PBE+D3(BJ) run on PtZrTaNbS8 (P2/m) finished: formation energy = -1.01 eV/atom
GGA-PBEsol run on ordered Sn1.5Ge1.5N4 (P-6), +2% [1-100] uniaxial strain, lateral dimensions fixed finished: mean nearest-neighbor separation = 1.903 Å, shortest bond length from Ge to its first coordination sphere = 1.839 Å, distance from Ge to its farthest first-shell neighbor = 1.898 Å
PBE0@PBE run on ordered Ge0.5Si2.5N4 (I-4) finished: computed lowest direct bandgap = 6.126 eV
GGA-PBEsol run on YNi2Si2 (I4/mmm) finished: density of states within about 0.2 eV of the Fermi energy = 0.606 states/eV per atom
PBE+D3(BJ) run on Mg4H2O5 (P-3m1), +1.5% axial strain in the [1-100] direction finished: unit cell dimension a = 3.060 Å, cell length c = 11.90 Å, ρ_calc = 3.113 g/cm3, mean nearest-neighbor separation = 1.694 Å, shortest bond length from Mg to its first coordination sphere = 2.050 Å, distance from Mg to its farthest first-shell neighbor = 2.160 Å
MACE-MPA-0 (machine-learned potential) run on Pb2ZrSnSe6 (Cm) finished: shear modulus (VRH average) = 6.22 GPa, Young's modulus E in the Hill approximation = 16.29 GPa, Hill-averaged Poisson ratio = 0.309, speed of sound (longitudinal, polycrystalline) = 2.072 km/s, polycrystalline transverse sound velocity = 1.090 km/s, Debye temperature derived from elastic moduli = 111.1 K
PET-OMat-S+D3(BJ) (machine-learned potential) run on HfSnS4 (P-3m1), biaxial ε∥ = +2.4%, (0001) plane finished: average volume per atom = 22.7 Å^3/atom
r²SCAN run on Mg6AuSb (Amm2) finished: ρ_calc = 4.415 g/cm3, mean nearest-neighbor separation = 2.859 Å, unit cell dimension a = 4.982 Å, b lattice parameter = 6.118 Å, cell length c = 11.46 Å, mean bond length between the Au site and its 8 nearest neighbours = 2.892 Å
GGA-PBEsol run on ordered Sn0.5Si0.5O2 (Cmmm), biaxial ε∥ = -0.5%, (001) plane finished: strain energy per atom = 0.744 meV atom⁻¹, average in-plane stress (σxx + σyy)/2 (tensile > 0) = -2.112 GPa
SCAN run on Co3NiSi8 (R-3m), -3% axial strain in the [1-100] direction finished: density of states within about 0.4 eV of the Fermi energy = 0.255 states/eV per atom
GGA-PBEsol run on YInAl2N4 (Pmmm), pressure: 5 GPa finished: unit cell dimension a = 3.158 Å, b lattice parameter = 4.489 Å, cell length c = 6.221 Å, ρ_calc = 5.907 g/cm3, mean nearest-neighbor separation = 2.205 Å, shortest bond length from Al to its first coordination sphere = 2.200 Å
GGA-PBE run on Ca2In2O5 (C2/c) finished: CBM effective mass = 0.23 m0
GGA-PBEsol run on Fe3TlTe3 (P63/m), -1% uniaxial strain along [0001] finished: density of states within about 0.4 eV of the Fermi energy = 0.686 states/eV per atom, spin polarisation in the vicinity of the Fermi level = 31.25 %, maximum spin magnetic moment on a single atom = 2.054 μ_B, strain energy per atom = 0.649 meV atom⁻¹, stress along the uniaxial loading direction (positive for tension) = -0.809 GPa
GGA-PBEsol run on Cu6SbAsSe8 (Amm2), +1.5% biaxial strain in the (001) plane finished: average volume per atom = 21.8 Å^3/atom
PET-OMAD-S+D3(BJ) (machine-learned potential) run on AlBNAs (P-6m2) finished: average volume per atom = 14.7 Å^3/atom
GGA-PBEsol run on hexagonal diplatinum silicide, +1.5% axial strain in the [1-100] direction finished: mean strain normal to the load axis = -0.665 %
GGA-PBEsol run on IrCo2Ni (P-6m2), keeping the FeCo2Ni lattice finished: free-carrier plasma energy in the c direction = 5.097 eV, mean ρ0 × λ over crystal directions = 5.284 10⁻¹⁶ Ω m², ρ0λ within the basal plane = 4.843 10⁻¹⁶ Ω m², product of resistivity and electron mean free path along the c direction = 6.460 10⁻¹⁶ Ω m²
revPBE+D3(BJ) run on selenium (Pm-3m) finished: average volume per atom = 21.3 Å^3/atom [experiment: Se (P21/c): volume = 30.13 Å³/atom (diffraction)]
GGA-PBE run on ordered Hf0.75Ti0.25O2 (Amm2) finished: computed Eg = 2.83 eV
HSE06+D4 run on In4Al2P3N3 (Cm) finished: computed Eg = 0.00 eV
GGA-PBE run on Zn3Si2GeN6 (P31m), -0.8% axial strain in the [11-20] direction finished: mean strain normal to the load axis = 0.206 %
PET-MAD-S 1.6 (machine-learned potential) run on TiTa (R-3m) finished: formation energy = 0.11 eV/atom
r²SCAN run on NbWS2Se2 (P-6m2), (0001) in-plane biaxial strain of +3%, no out-of-plane cell relaxation finished: density of states within about 0.2 eV of the Fermi energy = 0.434 states/eV per atom
GW (G0W0 from PBE) run on magnesium chloride (P6_3/mmc) finished: computed lowest direct bandgap = 6.804 eV [experiment: MgCl2 (R-3m): band gap = 9.2 eV]